Calculated properties

| Crystal | Space group | System | Theory | Average volume per atom [Å^3/atom] | expt. |
|---|---|---|---|---|---|
| TaW5Mo2 | #6 | (010) in-plane biaxial strain of -1% | EAM (force field) | 16 | - |
| K4SnS4 | P-43m | +1.5% biaxial strain in the (001) plane | PET-MAD-S 1.6 (machine-learned potential) | 31 | - |
| LaBiSc2O6 | #156 | at 2.5 GPa | PBE | 14 | - |
| SrHfP2 | #166 | at 2 GPa | revPBE | 23 | - |
| CsCl-type AgLa | #221 | (001) in-plane biaxial strain of +1% | PET-MAD-S 1.6 (machine-learned potential) | 27 | unstrained AgLa (Pm-3m): volume = 26.58 Å³/atom (diffraction) |
| RuNiGe2 | #11 | - | PET-MAD-S 1.6 (machine-learned potential) | 14 | - |
| Ni4GeSi3 | #6 | (001) in-plane biaxial strain of -2% | MACE-MPA-0 (machine-learned potential) | 12 | - |
| InVTe3 | #156 | (0001) in-plane biaxial strain of +2% | PBE+D3(BJ) | 30 | - |
| KNaH2O2 | #6 | - | PBEsol | 13 | - |
| Zr3TiO8 | Pm-3m | - | r2SCAN+D3(BJ) | 10 | - |
| In3AlO6 | R3 | +0.8% biaxial strain in the (0001) plane | PBEsol | 12 | - |
| FeCoNi2 | #12 | - | MEAM (force field) | 11 | - |
| SrSnHf2O6 | P4/mmm | at 2 GPa | PBEsol | 14 | - |
| Mg10GeBi | C2 | - | AM05 | 22 | - |
| ScY2AlN4 | #65 | - | PET-OMAD-S (machine-learned potential) | 12 | - |
| PbMg4SeTe4 | R3m | - | PBEsol | 34 | - |
| ScP2S4Br | P4/mmm | - | PET-MAD-S 1.6 (machine-learned potential) | 24 | - |
| cuprostibite (Cu2Sb) | - | [110] axis strained uniaxially by -1.5% | PBEsol | 16 | unstrained Cu2Sb (P4/nmm): volume = 16.28 Å³/atom (diffraction) |
| wurtzite SiGe | P63mc | - | r²SCAN | 21 | - |
| AgCu2Al | #160 | at 3 GPa | EAM (force field) | 14 | - |
| SnZnO2 | C2/m | - | rev-vdW-DF2 | 15 | - |
| ReSSe | #160 | - | PBE+D3(BJ) | 18 | - |
| K2Te | #225 | - | PBE | 47 | volume = 46.50 Å³/atom (diffraction) |
| Ga2AlAs3 | #8 | Cm chemical order, 50% hetero-pairs | PBE | 24 | - |
| HfSSe | P3m1 | - | rev-vdW-DF2 | 24 | - |
| NaBaTiBiO6 | #216 | - | SevenNet-0 (machine-learned potential) | 14 | - |
| Sn2SSe | #166 | R-3m chemical order, 25% hetero-pairs | PET-OMAD-S (machine-learned potential) | 25 | - |
| InGaAl2Se6 | #8 | - | MACE-MPA-0 (machine-learned potential) | 29 | - |
| In2HfZrSi2 | #164 | at 4 GPa | PET-OMAD-S (machine-learned potential) | 18 | - |
| TlF | #221 | - | PBEsol | 18 | TlF (Pma2): volume = 21.63 Å³/atom (diffraction) |
| bcc Ni | - | at 10 GPa | LDA | 10 | Ni (Fm-3m) at ambient pressure: volume = 10.94 Å³/atom (diffraction) |
| γ′-Ni4N | - | - | PW91 | 10 | - |